Crystal & Symmetry & System & Method & Theoretical E$_{gap}$ [eV] & experimental value \\
\hline
ZrPdSi & P63mc & - & HSE06 hybrid DFT & 0.00 & - \\
Sb$_{2}$Si$_{3}$S$_{9}$ & P6$_{3}$/m & +2% equibiaxial strain in (0001) & TASK & 2.91 & - \\
CuEuTeF & P4/nmm & - & HSE06 hybrid DFT & 2.31 & - \\
AlSc$_{2}$ & P6$_{3}$/mmc & +0.5% equibiaxial strain in (10$\bar{1}$0) & DFT (PBEsol) & 0.00 & - \\
MgZr2Mo & P4/mmm & - & HSE06 hybrid DFT & 0.00 & - \\
Na2IrF6 & P-31m & +0.5% biaxial strain in the (0001) plane & HSE06 hybrid DFT & 2.07 & - \\
C3H3BrN2O3 & P21/m & at 2 GPa & CAM-B3LYP & 7.04 & - \\
ZnNi$_{2}$Ti & P4/mmm & - & HSEsol & 0.00 & - \\
IrNiSi & P4/nmm & - & AM05+SOC & 0.00 & - \\
Ni$_{6}$Rh$_{3}$V$_{2}$Ta & C2/m & - & HSE06 hybrid DFT & 0.00 & - \\
V$_{5}$Te$_{4}$ & I4/m & shear strain of +2.25% between the [001] and [110] directions & PBEsol+DMFT & 0.00 & - \\
ordered PbSe$_{0.5}$S$_{0.5}$ & P4/mmm & - & CAM-B3LYP & 3.17 & PbSe0.5S0.5 (alloy, Fm-3m): band gap = 0.33 eV (300 K) \\
GdCN$_{2}$F & Cmcm & - & HSE06 hybrid DFT & 3.86 & - \\
PtPdFe$_{2}$Te$_{8}$ & C2/m & +2% equibiaxial strain in (001) & DFT (PBEsol) & 0.00 & - \\
BaSrAg2O8 & P1 & on the lattice of BaSrCu2O8 & MN15 & 4.25 & - \\
Lu3Rh2Pt & P4/mmm & - & HSE03 & 0.00 & - \\
alpha-V$_{2}$Mg$_{2}$O$_{7}$ & - & uniaxially strained by -3% along [010] & r²SCANh & 4.54 & - \\
C4Br2F6Te & C2/c & at 3 GPa & HSE06+D3 & 3.38 & - \\
RaAs$_{2}$O$_{6}$ & P$\bar{3}$1m & uniaxially strained by +0.8% along [1$\bar{1}$00] & B1WC & 4.93 & - \\
SrCF & C2/m & -1.5% biaxial strain in the (001) plane & GW (G0W0@HSE06) & 6.72 & - \\
Al$_{4}$AgCo$_{3}$ & P4/mmm & - & HSE12s & 0.00 & - \\
Mo$_{5}$Al & Cmmm & +1.5% biaxial strain parallel to (010), zero out-of-plane strain & HSEsol & 0.00 & - \\
MoB & I4$_{1}$/amd & -4.5% strain along the [001] axis, no transverse cell relaxation & HSE06 hybrid DFT & 0.00 & unstrained MoB (α, I41/amd): band gap = 0 eV (metallic, no gap) \\
TiHfN2 & R-3m & at 4 GPa & r2SCAN meta-GGA & 0.00 & - \\